Task: estimate the EAM (force field) result for Cu₄Ag₂Al₉ (No. 12) (under uniaxial strain of -0.75% in the [010] direction).
Answer: energy relative to the unstrained cell 0.305 meV/atom and uniaxial stress, positive in tension -0.853 GPa

Task: estimate the vdW-DF-cx result for RhPt₃ (No. 221) ((001) plane strained biaxially by +1.2%).
Answer: volume 15 Å³/atom

Task: estimate the AM05 result for NiAl₂S₄ (No. 12).
Answer: net moment 0.0 μB/atom

Q: What does LDA give for Cd₂HgS₃ (No. 139)?
A: The volume is 19 Å³/atom.

Q: What does r2SCAN+D3(BJ)-ATM give for C₁₂H₄Cl₄S₄ (No. 14) (at 4 gigapascals)?
A: The volume is 12 Å³/atom.
Experimentally, C12H4Cl4S4 (P21/c) at ambient pressure has a volume of 14.94 Å³/atom (123 K, diffraction).

Q: What does MACE-MPA-0 (machine-learned potential) give for Ir5Co2SiGe3 (P3m1)?
A: The energy of formation is 0.0 eV/atom.

Q: What does PBEsol give for Rh₄Co₆NiRu (No. 2)?
A: The density of states within about 0.4 eV of the Fermi level is 1.385 states/eV per atom, the spin polarisation near the Fermi level is -15.13 % and the largest spin moment on one atom is 1.735 μB.

Task: estimate the r2SCAN+rVV10 result for ScIrRuB2 (I-4m2).
Answer: energy of formation -0.6 eV/atom

Task: estimate the r2SCAN result for CoPt₅Zn₄ (No. 123) ((001) plane strained biaxially by +0.5%).
Answer: density of states within about 0.2 eV of the Fermi level 0.322 states/eV per atom, spin polarisation near the Fermi level -30.77 %, largest spin moment on one atom 2.245 μB, energy relative to the unstrained cell 0.534 meV/atom and mean in-plane stress, positive in tension 1.207 GPa

Q: What does PET-OMat-S (machine-learned potential) give for spinel CoFe₂O₄ (at 6 gigapascals)?
A: The volume is 11 Å³/atom.

Q: What does SevenNet-0 (machine-learned potential) give for BaIn₄GeSi₂ (No. 123)?
A: The volume is 27 Å³/atom.

Task: estimate the r2SCAN result for Ir₃CuAl₃ (No. 160).
Answer: energy of formation -0.2 eV/atom

Task: estimate the PBEsol result for SrCd₆ZnAg₃ (No. 38).
Answer: density of states within about 0.4 eV of the Fermi level 0.397 states/eV per atom

Task: estimate the r2SCAN result for Mn2RuSn (F-43m) (spins parallel).
Answer: calculated band gap 0.0 eV

Task: estimate the r2SCAN result for Hf₂Ti₂Cd₂AlGa (No. 25) (in the Hf₂Ti₂In₂AlGa lattice).
Answer: mean distance to the nearest neighbour 2.852 Å and mean distance from the Cd site to its 12 nearest neighbours 3.056 Å

Task: estimate the Stillinger-Weber (force field) result for an ultrathin sheet of WMoS₃Se (uniaxial strain εyy = +1%, y in-plane and ⊥ shortest lattice vector).
Answer: energy relative to the unstrained cell 0.992 meV/atom and uniaxial stress, positive in tension 1.085 N/m

Task: estimate the r2SCAN result for Co₂C (No. 58).
Answer: volume 9 Å³/atom
Experimentally, it has a volume of 9.38 Å³/atom (diffraction).

Task: estimate the HSE06 result for Rh₄NiCu₅ (No. 156) ((0001) plane strained biaxially by +0.5%).
Answer: calculated band gap 0.0 eV

Q: What does r2SCAN give for C₈H₂Cl₄O₄ (No. 12) (at 4.5 gigapascals) (remark: doubtful)?
A: The hole mass (harmonic mean over directions) is 3.344 m_e.

Task: estimate the rVV10 result for Ta₂Nb₃Ti₂ (No. 166).
Answer: elastic constant C33 205.6 GPa, elastic constant C44 30.93 GPa, Poisson's ratio (Hill average) 0.404, longitudinal speed of sound in a polycrystal 4.567 km/s, transverse speed of sound in a polycrystal 1.831 km/s and elastic Debye temperature 235.1 K

Task: estimate the r2SCAN result for HfW₄Si₃C₈ (No. 156) ((0001) plane strained biaxially by -1.5%).
Answer: density of states within about 0.4 eV of the Fermi level 0.387 states/eV per atom, energy relative to the unstrained cell 7.481 meV/atom and mean in-plane stress, positive in tension -6.623 GPa

Task: estimate the r2SCAN result for MnCuPt6 (I4/mmm).
Answer: net moment 0.0 μB/atom

Q: What does HSE06 give for SrMnAgP (No. 129) (remark: doubtful)?
A: The energy of formation is -0.6 eV/atom.

Task: estimate the r2SCAN result for Mn₂Co₂₁B₆ (No. 225) (at 3 gigapascals).
Answer: volume 10 Å³/atom